SevenNet-0 (machine-learned potential) predicts that WCoNi₂ (space group No. 47) (remark: not the ground state) has a shear modulus (VRH average) of 77.62 GPa, a VRH Young's modulus of 212.2 GPa and an ω_max(Γ) of the simulation cell of 267.4 cm⁻¹.
PET-OMAD-S (machine-learned potential) gives ZrSiC₂ (space group No. 186) a shear modulus (VRH average) of 52.68 GPa, a VRH Young's modulus of 142.5 GPa, a c11 of 271.0 GPa, a c12 of 89.48 GPa, a c13 of 108.5 GPa and a c33 of 295.0 GPa.
PET-OMat-S (machine-learned potential) gives Mg4S2SeTe (space group P3m1) a shear modulus (VRH average) of 15.35 GPa, a VRH Young's modulus of 41.30 GPa, a c11 of 67.13 GPa, a c12 of 36.55 GPa, a c13 of 31.77 GPa and a c33 of 66.91 GPa.
r²SCAN gives wurtzite InSb a shear modulus (VRH average) of 21.35 GPa, a VRH Young's modulus of 54.63 GPa, a c11 of 73.58 GPa, a c12 of 30.12 GPa, a c13 of 19.24 GPa and a c33 of 86.77 GPa. In experiments on InSb (F-43m), the shear modulus is 23 GPa (isotropic average). In experiments on InSb (zincblende, F-43m), the Young's modulus is 61.9 GPa (isotropic polycrystal average).
GGA-PBE predicts that Sc₃In₂N₅ (space group No. 139) has a shear modulus (VRH average) of 119.3 GPa, a VRH Young's modulus of 293.4 GPa, a c11 of 363.5 GPa, a c12 of 66.52 GPa and a c13 of 119.6 GPa.
PET-MAD-S 1.6 (machine-learned potential) gives Ag₂CuIn (space group No. 25) a shear modulus (VRH average) of 28.38 GPa, a VRH Young's modulus of 77.19 GPa, a νH of 0.360, a vL (polycrystal) of 3.651 km s⁻¹, a S-wave velocity of the polycrystalline material of 1.708 km s⁻¹ and a Debye temperature derived from elastic moduli of 223.5 K.
DFT-LDA gives SiSn (space group No. 187) a shear modulus (VRH average) of 42.64 GPa, a VRH Young's modulus of 105.2 GPa, a c11 of 131.5 GPa, a c12 of 38.93 GPa and a c13 of 24.98 GPa.
SevenNet-0 (machine-learned potential) predicts that Sr2HfTiO6 (space group Amm2) has a shear modulus (VRH average) of 72.92 GPa, a VRH Young's modulus of 184.5 GPa, a νH of 0.265, a vL (polycrystal) of 6.095 km s⁻¹, a S-wave velocity of the polycrystalline material of 3.446 km s⁻¹ and a Debye temperature derived from elastic moduli of 479.7 K.
MACE-MPA-0 (machine-learned potential) predicts that Sr2TiGeO6 (space group Fm-3m) has a shear modulus (VRH average) of 111.4 GPa, a VRH Young's modulus of 273.7 GPa, a c11 of 295.6 GPa, a c12 of 103.7 GPa and a c44 of 123.2 GPa.
GGA-PBEsol predicts that cubic InN has a shear modulus (VRH average) of 53.08 GPa, a VRH Young's modulus of 141.1 GPa, an energy relative to wurtzite of 10.70 meV per atom, a νH of 0.329, a HV (empirical estimate) of 8.015 GPa and a vL (polycrystal) of 5.481 km s⁻¹. Experimentally, InN (P63mc) has a Vickers hardness of 11.2 GPa.
r²SCAN+D3(BJ) gives Ga3PAsSb (space group Imm2) a shear modulus (VRH average) of 38.62 GPa, a VRH Young's modulus of 98.09 GPa, a νH of 0.270, a HV (empirical estimate) of 5.832 GPa and a vL (polycrystal) of 4.873 km s⁻¹.
PET-OMAD-S (machine-learned potential) gives Ti₂C (space group No. 227) a shear modulus (VRH average) of 85.12 GPa, a VRH Young's modulus of 211.7 GPa, a c11 of 198.4 GPa, a c12 of 107.2 GPa and a c44 of 129.1 GPa.
GGA-PBEsol predicts that Ca2BiCl (space group P3m1) has a shear modulus (VRH average) of 8.63 GPa, a VRH Young's modulus of 23.45 GPa, a c11 of 42.38 GPa, a c12 of 20.52 GPa and a c13 of 19.31 GPa.
PET-OMat-S (machine-learned potential) predicts that Ti₂TaVSi₄ (space group No. 47) has a shear modulus (VRH average) of 59.06 GPa and a VRH Young's modulus of 156.6 GPa.
PET-MAD-S 1.6 (machine-learned potential) gives InP a shear modulus (VRH average) of 29.85 GPa, a VRH Young's modulus of 77.57 GPa, a c11 of 89.18 GPa, a c12 of 52.10 GPa, a c44 of 41.07 GPa and a νH of 0.299. In experiments on it, the shear modulus is 34 GPa, the Young's modulus is 95 GPa (polycrystal), the C11 is 101 GPa, the C12 is 56.1 GPa, the C44 is 46 GPa (cubic ZnS structure) and the Poisson's ratio is 0.36.
MACE-MPA-0 (machine-learned potential) gives PdPt3GeSi (space group Pmma) a shear modulus (VRH average) of 19.54 GPa, a VRH Young's modulus of 56.59 GPa, a νH of 0.448, a vL (polycrystal) of 3.803 km s⁻¹, a S-wave velocity of the polycrystalline material of 1.166 km s⁻¹ and a Debye temperature derived from elastic moduli of 159.4 K.
MACE-MPA-0 (machine-learned potential) gives CoCuAl₂ (space group No. 10) a shear modulus (VRH average) of 57.95 GPa, a VRH Young's modulus of 151.3 GPa, a νH of 0.306, a vL (polycrystal) of 6.029 km s⁻¹, a S-wave velocity of the polycrystalline material of 3.189 km s⁻¹ and a Debye temperature derived from elastic moduli of 453.1 K.
PET-MAD-S 1.6 (machine-learned potential) predicts that BaGe2P2 (space group I4/mmm) has a shear modulus (VRH average) of 5.89 GPa, a VRH Young's modulus of 16.87 GPa, a c11 of 63.28 GPa, a c12 of 45.16 GPa, a c13 of 25.02 GPa and a c33 of 61.31 GPa.
PET-OMat-S+D3(BJ) (machine-learned potential) predicts that HLuO₂ (space group No. 205) (cell parameters taken from HInO₂) has a shear modulus (VRH average) of 65.41 GPa, a VRH Young's modulus of 175.4 GPa, a c11 of 256.3 GPa, a c12 of 147.3 GPa, a c44 of 73.86 GPa and a νH of 0.341.
MACE-MPA-0 (machine-learned potential) predicts that Zr₅CN₄ (space group No. 12) has a shear modulus (VRH average) of 150.1 GPa, a VRH Young's modulus of 375.0 GPa, a νH of 0.249, a vL (polycrystal) of 7.990 km s⁻¹, a S-wave velocity of the polycrystalline material of 4.618 km s⁻¹ and a Debye temperature derived from elastic moduli of 660.0 K.
AM05 predicts that TiSF₂ (space group No. 123) has a shear modulus (VRH average) of 51.31 GPa, a VRH Young's modulus of 131.0 GPa, a c11 of 236.3 GPa, a c12 of 13.99 GPa and a c13 of 24.57 GPa.
SevenNet-0 (machine-learned potential) gives GeSi9 (space group R3m) a shear modulus (VRH average) of 45.74 GPa, a VRH Young's modulus of 117.5 GPa, a c11 of 156.5 GPa, a c12 of 61.39 GPa, a c13 of 56.33 GPa and a c33 of 156.7 GPa.
PET-OMat-S (machine-learned potential) gives WSiC₂ (space group No. 156) a shear modulus (VRH average) of 73.74 GPa, a VRH Young's modulus of 198.9 GPa, a c11 of 337.5 GPa, a c12 of 145.4 GPa, a c13 of 138.4 GPa and a c33 of 468.3 GPa.
PET-OMAD-S (machine-learned potential) predicts that PtSe (space group Fm-3m) (on the lattice of PdSe) has a shear modulus (VRH average) of 29.76 GPa, a VRH Young's modulus of 83.79 GPa, a c11 of 292.7 GPa, a c12 of 80.56 GPa, a c44 of 7.81 GPa and a νH of 0.408.
MACE-MPA-0 (machine-learned potential) predicts that Ti₃CoSi₄ (space group No. 6) has a shear modulus (VRH average) of 71.49 GPa, a VRH Young's modulus of 184.3 GPa, a νH of 0.289, a vL (polycrystal) of 7.151 km s⁻¹, a S-wave velocity of the polycrystalline material of 3.897 km s⁻¹ and a Debye temperature derived from elastic moduli of 538.4 K.
SevenNet-l3i5 (machine-learned potential) predicts that RbLaHf₂S₆ (space group No. 123) has a shear modulus (VRH average) of 34.87 GPa, a VRH Young's modulus of 91.26 GPa, a c11 of 152.7 GPa, a c12 of 34.34 GPa, a c13 of 43.87 GPa and a c33 of 167.4 GPa.
MACE-MPA-0 (machine-learned potential) gives Sc₅Ga₂N₇ (space group No. 166) a shear modulus (VRH average) of 121.2 GPa, a VRH Young's modulus of 303.3 GPa, a c11 of 398.1 GPa, a c12 of 124.2 GPa, a c13 of 91.66 GPa and a c33 of 415.4 GPa.
SevenNet-l3i5 (machine-learned potential) predicts that Ga₄Al₂N₃P₃ (space group No. 156) has a shear modulus (VRH average) of 40.38 GPa, a VRH Young's modulus of 106.2 GPa, a c11 of 132.5 GPa, a c12 of 68.43 GPa, a c13 of 69.68 GPa and a c33 of 195.7 GPa.
GGA-PBEsol predicts that NaPb₃ (space group No. 123) (remark: doubtful: the k-mesh, or the interpolation on it, may be too coarse) has a shear modulus (VRH average) of 8.64 GPa, a VRH Young's modulus of 24.10 GPa, a c11 of 45.82 GPa, a c12 of 38.79 GPa, a c13 of 32.47 GPa and a c33 of 47.32 GPa.
GGA-PBEsol predicts that LuSi₂TaO₈ (space group No. 119) has a shear modulus (VRH average) of 103.9 GPa, a VRH Young's modulus of 269.6 GPa, a c11 of 418.0 GPa, a c12 of 64.04 GPa and a c13 of 141.9 GPa.
GGA-PBE predicts that FeS2 (space group Pnnm) (on the lattice of FeSe2) has a shear modulus (VRH average) of 64.12 GPa, a VRH Young's modulus of 128.1 GPa, a νH of -0.001, a vL (polycrystal) of 5.712 km s⁻¹ and a S-wave velocity of the polycrystalline material of 4.041 km s⁻¹. In experiments on unstrained FeS2 (pyrite, Pa-3), the shear modulus is 132.5 GPa, the Young's modulus is 286.8 GPa (298 K, average value), the Poisson's ratio is 0.137, the longitudinal speed of sound is 8.021 km/s and the transverse speed of sound is 5.18 km/s.
SevenNet-l3i5 (machine-learned potential) gives RuAl5Cu (space group P-6m2) a shear modulus (VRH average) of 32.29 GPa, a VRH Young's modulus of 88.86 GPa, a c11 of 161.0 GPa, a c12 of 89.96 GPa, a c13 of 101.2 GPa and a c33 of 169.5 GPa.